Experimentally, Sn2(BF4)F3 (P21/c) has a volume of 16.80 Å³/atom (diffraction).
Task: estimate the r2SCAN+rVV10 result for monoclinic Sn2(BF4)F3 in P21/c.
Answer: volume 14.7 Å³ per atom

Task: estimate the r²SCAN result for Ni3S8 in R-3.
Answer: volume 16.2 Å³ per atom

Task: estimate the r²SCAN result for rhombohedral TiTaC2 in R-3m.
Answer: volume 10.7 Å³ per atom

Q: What does HSEsol give for monoclinic In3AsSe3 in Cm?
A: The volume is 29.0 Å³ per atom.

Q: What does HSE06 give for rhombohedral BiMgO3 in R3?
A: The volume is 12.5 Å³ per atom.

In the lab, YMgAg (P-62m) shows a volume of 23.37 Å³/atom (diffraction).
Task: estimate the r²SCAN result for hexagonal YMgAg in P-62m.
Answer: volume 23.4 Å³ per atom

Task: estimate the r²SCAN result for Ni13Pt2 in P-1.
Answer: volume 11.7 Å³ per atom

Task: estimate the r²SCAN result for Ti2Mn4Al3 in I4/mmm.
Answer: volume 14.7 Å³ per atom

Q: What does r²SCAN give for ZnGa3ON3 in P1?
A: The volume is 11.5 Å³ per atom.

Task: estimate the r²SCAN result for monoclinic Tc3NiP4 in Pm.
Answer: volume 13.2 Å³ per atom

As measured, TbNi2P2 (I4/mmm) has a volume of 14.01 Å³/atom (diffraction).
Task: estimate the r²SCAN result for tetragonal TbNi2P2 in I4/mmm.
Answer: volume 13.9 Å³ per atom

Task: estimate the r²SCAN result for monoclinic Zn(BF4)F in C2/c.
Answer: volume 11.9 Å³ per atom

Task: estimate the optB86b-vdW result for monoclinic Mo2ReS6 in Cm (ISPIN = 1).
Answer: volume 17.6 Å³ per atom

Task: estimate the r²SCAN result for orthorhombic Li2Mg6Al in Fmmm.
Answer: volume 20.4 Å³ per atom

Task: estimate the HSE06 result for hexagonal TiMoN2 in P63/mmc.
Answer: volume 9.5 Å³ per atom

Task: estimate the r²SCAN result for Bi8CoV7O32 in P1.
Answer: volume 13.3 Å³ per atom

Q: What does r2SCAN+rVV10 give for triclinic Pb27AuTi2O33 in P1?
A: The volume is 18.1 Å³ per atom.

Task: estimate the r²SCAN result for rhombohedral Ni3Pd2 in R-3m.
Answer: volume 12.6 Å³ per atom

Q: What does r²SCAN give for hexagonal Ni2Si3 in P63/mmc?
A: The volume is 12.8 Å³ per atom.

Q: What does r2SCAN+U give for monoclinic Li4Ni3Sn3Nb2O16 in Cm?
A: The volume is 11.0 Å³ per atom.

Q: What does PBEsol give for monoclinic La24Al7MoO48 in Cm?
A: The volume is 15.3 Å³ per atom.

Task: estimate the r²SCAN result for tetragonal PaCu2Ga2 in I4/mmm.
Answer: volume 16.6 Å³ per atom

Q: What does r²SCAN give for orthorhombic SrMg5Ge2 in Immm?
A: The volume is 23.4 Å³ per atom.

Q: What does r2SCAN+rVV10 give for hexagonal LuTc2 in P63/mmc?
A: The volume is 17.4 Å³ per atom.